First-principles data

| Crystal | Symmetry | Functional | Remark | Result | experimental value |
|---|---|---|---|---|---|
| K2NiVCl6 | R-3, no. 148 | r²SCAN+U | - | volume 23 Å³ per atom | - |
| Ac5SbSe4 | P63/mmc, no. 194 | r²SCAN+rVV10 | - | formation energy -2.0 eV per atom | - |
| SrNiTeO6 | R3, no. 146 | r²SCAN+U | - | computed least direct gap 1.99 eV | - |
| Tl3TaSe4 | I-43m, no. 217 | r²SCAN | - | magnetic moment 0.0 μB per atom | - |
| CsZr2Cl9 | R3m | r²SCAN+rVV10 | - | density 2.56 g/cm³; cohesive energy 4.27 eV/atom | - |
| NiTa2Se5 | Cmcm, no. 63 | r²SCAN+rVV10 | - | computed band gap 0.0 eV | - |
| DyBi2O4Cl | P4/mmm | r²SCAN+rVV10 | - | volume 16 Å³ per atom | volume = 16.52 Å³/atom (diffraction) |
| Sc2OsB2 | P4/mbm, no. 127 | r²SCAN | - | bulk modulus 185 GPa | - |
| Fe3Al | P63/mmc, no. 194 | GGA-PBE | - | largest atomic moment 2.26 μB; magnetisation 1.58 T; size of the spin polarisation at Fermi level 52 %; lead of parallel spins over the best other order 57 meV per magnetic atom | Fe3Al (D03, Fm-3m): ordered moment = 2.14 μB (for Fe, the other Fe site, not Fe1); Fe3Al (Fm-3m): saturation magnetisation = 1.4 T |
| Cs2O2 | Immm, no. 71 | r²SCAN+rVV10 | - | volume 25 Å³ per atom | volume = 26.11 Å³/atom (diffraction) |
| Cu3Mo4Te8Br3 | R3, no. 146 | r²SCAN | - | computed least direct gap 1.15 eV | - |
| UTa2C2 | P-3m1, no. 164 | r²SCAN | - | largest atomic moment 0.68 μB; magnetisation 0.06 T; size of the spin polarisation at Fermi level 48 %; lead of parallel spins over the best other order 6 meV per magnetic atom | - |
| CrOCl | Pmmn, no. 59 | PBE+U | - | computed band gap 1.5 eV | band gap = 3.2 eV |
| Dy2CdS4 | Fd-3m, no. 227 | r²SCAN | 4f moments left out | magnetic moment 0.0 μB per atom | - |
| Th3NiIr2Ga3 | P-62m, no. 189 | r²SCAN | - | formation energy -0.9 eV per atom | - |
| HgIBr | Cmc21, no. 36 | optB86b-vdW | - | formation energy -0.3 eV per atom | - |